Simulation summary

1. orthorhombic PdGe: PET-MAD-S 1.6 (machine-learned potential) formation energy -0.4 eV/atom
2. TiNb2Ir9 [#164]: DFT (LDA) calculated band gap 0.0 eV
3. Li5TaO5 [C2/m]: DFT-r2SCAN lowest optical phonon at the zone centre (negative if imaginary) 113.8 cm⁻¹
4. Ba2La2AsP [#74]: DFT-HSE06 volume 33 Å³/atom
5. In3B2P2As3 [#160]: DFT-PBEsol bulk modulus 73 GPa
6. TaNbAsP [#25]: DFT-PBEsol bulk modulus 197 GPa
7. Mg2Cd3S4Se [#44], +1.5% biaxial strain in the (001) plane: DFT-PBEsol (remark: without LO-TO splitting) highest zone-center phonon 353 cm-1
8. HfSn3O8 [#121]: optB86b-vdW volume 11 Å³/atom
9. K2ZnCdSTe2 [#8]: r²SCAN+D4 hole mass (harmonic mean over directions) 0.523 m_e
10. BaCu2O2 [#141]: PET-MAD-S 1.6 (machine-learned potential) volume 16 Å³/atom [lab value: volume = 16.48 Å³/atom (diffraction)]
11. Cu5Ni [#123]: PBEsol+DMFT largest lasting moment of a d shell in the paramagnet 0.192 μB, largest instantaneous moment of a d shell 0.976 μB, mass enhancement of the quasiparticles 1.383
12. Ti2NiAu [P4mm], -1.2% biaxial strain in the (100) plane: HSEsol density of states within about 0.2 eV of the Fermi level 0.470 states/eV per atom, mean Fermi velocity 4.263 10⁵ m/s, energy relative to the unstrained cell 2.806 meV/atom, mean in-plane stress, positive in tension -2.589 GPa
13. BeZn5SSe5 [Pm], at 1 GPa: DFT-HSE06 calculated band gap 2.8 eV
14. Be3CdZn2Te6 [#156]: DFT-r2SCAN calculated smallest direct gap 1.856 eV
15. Sr2PbO4 [#11]: MS-B86bl formation energy -1.8 eV/atom [lab value: Sr2PbO4 (Pbam): formation enthalpy = -1565 kJ/mol (powder, 298.15 K, isoperibol solution calorimetry in 6M HCl)]
16. CuSnBi [#186], at 1 GPa: r²SCAN-L density of states within about 0.2 eV of the Fermi level 0.417 states/eV per atom